First-principles data

formula, space group, method, volume [Å³/atom], lab value
Ti5VCo6, Immm, r2SCAN meta-GGA, 13, -
La5Co2Au2, No. 2, r2SCAN meta-GGA, 26, -
Gd5As2O10F, No. 1, r2SCAN meta-GGA, 15, -
FrGdZnTe3, Cmcm, r2SCAN+rVV10, 37, -
CsBe2InF8, No. 12, r2SCAN meta-GGA, 16, -
Cs3La2NpSe6, No. 12, r2SCAN+rVV10, 35, -
Li3PbMnO6, P1, r2SCAN meta-GGA, 10, -
Sr6AuN, No. 12, r2SCAN+rVV10, 39, -
Ac6CrSi2S14, No. 1, r2SCAN+rVV10, 25, -
Ra2AcOsO6, No. 225, r2SCAN meta-GGA, 17, -
SnP4O12, No. 15, r2SCAN meta-GGA, 12, -
CaMg5Cu2, No. 71, r2SCAN meta-GGA, 22, -
NiAs-type PtSn, No. 194, r2SCAN meta-GGA, 20, volume 19.78 Å³/atom (diffraction)
Rh6IrPd, No. 12, r2SCAN meta-GGA, 14, -
W5Ir6Pt, No. 71, r2SCAN meta-GGA, 15, -
Li5BSe4, No. 59, r2SCAN meta-GGA, 19, -